Simulation summary

With r2SCAN meta-GGA, we obtain for Co1 P1 Se1 (Pbca) a gap slope with pressure of 1.2 meV/GPa, a calculated gap slope with log volume of -0.16 eV, a calculated least direct gap slope with log volume of -0.55 eV and a hydrostatic bulk modulus of 138 GPa.
Calculations on F7 Hf1 K1 Pd1 (Pnna) with r2SCAN meta-GGA yield a gap slope with pressure of 1.8 meV/GPa, a calculated gap slope with log volume of -0.08 eV, a calculated least direct gap slope with log volume of -0.08 eV, a log moment slope with log volume of -0.01 and a hydrostatic bulk modulus of 42.0 GPa.
Calculations on BiScGeO5 (C2/c) with r2SCAN meta-GGA yield a gap slope with pressure of 21.9 meV/GPa, a calculated gap slope with log volume of -2.33 eV, a calculated least direct gap slope with log volume of -2.64 eV and a hydrostatic bulk modulus of 107 GPa.
With r2SCAN meta-GGA, we obtain for Al1 Cu2 O7 Sr2 Y1 (Ima2) a gap slope with pressure of 1.1 meV/GPa, a calculated gap slope with log volume of -0.14 eV, a calculated least direct gap slope with log volume of -0.23 eV, a log moment slope with log volume of 0.20 and a hydrostatic bulk modulus of 123 GPa.
With r²SCAN+U, we obtain for Cr4 Ga2 O9 (P-3c1) a gap slope with pressure of 9.5 meV/GPa, a calculated gap slope with log volume of -2.24 eV, a calculated least direct gap slope with log volume of -2.24 eV, a log moment slope with log volume of 0.22 and a hydrostatic bulk modulus of 235 GPa.
With r2SCAN meta-GGA, we obtain for Ag1 Cr1 S4 Zr1 (Imma) a gap slope with pressure of -28.5 meV/GPa, a calculated gap slope with log volume of 2.24 eV, a calculated least direct gap slope with log volume of 2.24 eV, a log moment slope with log volume of 0.42 and a hydrostatic bulk modulus of 78.7 GPa.
Calculations on Ca3GeO (Pnma) with r2SCAN meta-GGA yield a gap slope with pressure of -36.4 meV/GPa, a calculated gap slope with log volume of 2.29 eV, a calculated least direct gap slope with log volume of 2.29 eV and a hydrostatic bulk modulus of 62.9 GPa.
Calculations on BaVWO6 (C2) with r²SCAN+U yield a gap slope with pressure of -10.8 meV/GPa, a calculated gap slope with log volume of 0.95 eV, a calculated least direct gap slope with log volume of 0.79 eV, a log moment slope with log volume of 0.22 and a hydrostatic bulk modulus of 87.8 GPa.
With r2SCAN meta-GGA, we obtain for As1 Ba1 O6 Ta1 (P312) a gap slope with pressure of 9.9 meV/GPa, a calculated gap slope with log volume of -0.96 eV, a calculated least direct gap slope with log volume of -0.96 eV and a hydrostatic bulk modulus of 97.2 GPa.
With r2SCAN meta-GGA, we obtain for BaHg2O2Cl2 (P4/mbm) a gap slope with pressure of -2.7 meV/GPa, a calculated gap slope with log volume of 0.13 eV, a calculated least direct gap slope with log volume of -0.24 eV and a hydrostatic bulk modulus of 48.8 GPa.
With r2SCAN meta-GGA, we obtain for K3VO3S (P21/m) a gap slope with pressure of 25.3 meV/GPa, a calculated gap slope with log volume of -0.56 eV, a calculated least direct gap slope with log volume of -0.69 eV and a hydrostatic bulk modulus of 22.2 GPa.
Calculations on Bi2 Ca1 Mn2 (P21/m) with r2SCAN meta-GGA yield a gap slope with pressure of -17.3 meV/GPa, a calculated gap slope with log volume of 0.70 eV, a calculated least direct gap slope with log volume of 0.91 eV, a log moment slope with log volume of 0.27 and a hydrostatic bulk modulus of 40.5 GPa. Measurements on Bi2 Ca1 Mn2 (trigonal La2O3-type, P-3m1) find a bulk modulus of 38.6 GPa (single crystal, 296 K, single-crystal XRD compression curve).
With r²SCAN+rVV10, we obtain for La1 P1 Se1 Sr1 (R3m) a gap slope with pressure of -39.0 meV/GPa, a calculated gap slope with log volume of 2.28 eV, a calculated least direct gap slope with log volume of 2.43 eV and a hydrostatic bulk modulus of 58.5 GPa.
Calculations on double perovskite NaLa2TaO6 with r2SCAN meta-GGA yield a gap slope with pressure of 2.4 meV/GPa, a calculated gap slope with log volume of -0.26 eV, a calculated least direct gap slope with log volume of 0.04 eV and a hydrostatic bulk modulus of 108 GPa.
With r2SCAN meta-GGA, we obtain for Al1 La2 O6 Rh1 (Fm-3m) a gap slope with pressure of 19.8 meV/GPa, a calculated gap slope with log volume of -4.14 eV, a calculated least direct gap slope with log volume of -4.14 eV and a hydrostatic bulk modulus of 209 GPa.
Calculations on Ge1 O6 Te2 (C2/c) with r2SCAN meta-GGA yield a gap slope with pressure of -34.0 meV/GPa, a calculated gap slope with log volume of 0.18 eV, a calculated least direct gap slope with log volume of 0.48 eV and a hydrostatic bulk modulus of 5.2 GPa.
With r2SCAN meta-GGA, we obtain for Ca2 O6 Rh1 Zn1 (C2/m) a gap slope with pressure of -7.6 meV/GPa, a calculated gap slope with log volume of 1.11 eV, a calculated least direct gap slope with log volume of 1.61 eV, a log moment slope with log volume of 0.20 and a hydrostatic bulk modulus of 146 GPa.
Calculations on MnVO4 (Imma) with r²SCAN+U yield a gap slope with pressure of -78.9 meV/GPa, a calculated gap slope with log volume of 8.32 eV, a calculated least direct gap slope with log volume of 7.87 eV, a log moment slope with log volume of 0.25 and a hydrostatic bulk modulus of 105 GPa.
With r2SCAN meta-GGA, we obtain for Cl1 H2 O6 Rb1 Se2 Zn1 (P2/c) a gap slope with pressure of -9.3 meV/GPa, a calculated gap slope with log volume of 0.23 eV, a calculated least direct gap slope with log volume of 0.24 eV and a hydrostatic bulk modulus of 24.2 GPa.
Calculations on B1 La1 Mo1 O6 (P21) with r2SCAN meta-GGA yield a gap slope with pressure of -24.6 meV/GPa, a calculated gap slope with log volume of 2.45 eV, a calculated least direct gap slope with log volume of 2.26 eV and a hydrostatic bulk modulus of 99.4 GPa.
Calculations on Bi1 O3 Sr1 (C2/c) with r2SCAN meta-GGA yield a gap slope with pressure of 6.1 meV/GPa, a calculated gap slope with log volume of -0.70 eV, a calculated least direct gap slope with log volume of -0.94 eV and a hydrostatic bulk modulus of 116 GPa.
Calculations on Cl2 Eu2 O3 Si1 (I4/m) with r2SCAN meta-GGA yield a gap slope with pressure of -13.5 meV/GPa, a calculated gap slope with log volume of 0.85 eV, a calculated least direct gap slope with log volume of 0.84 eV, a log moment slope with log volume of 0.01 and a hydrostatic bulk modulus of 62.9 GPa.
Calculations on Cs1 In1 Se2 (C2/c) with r²SCAN+rVV10 yield a gap slope with pressure of 85.0 meV/GPa, a calculated gap slope with log volume of -2.04 eV, a calculated least direct gap slope with log volume of -2.04 eV and a hydrostatic bulk modulus of 23.9 GPa.
With r2SCAN meta-GGA, we obtain for F1 La2 O5 Sb1 (P21/c) a gap slope with pressure of 49.6 meV/GPa, a calculated gap slope with log volume of -7.17 eV, a calculated least direct gap slope with log volume of -6.22 eV and a hydrostatic bulk modulus of 145 GPa.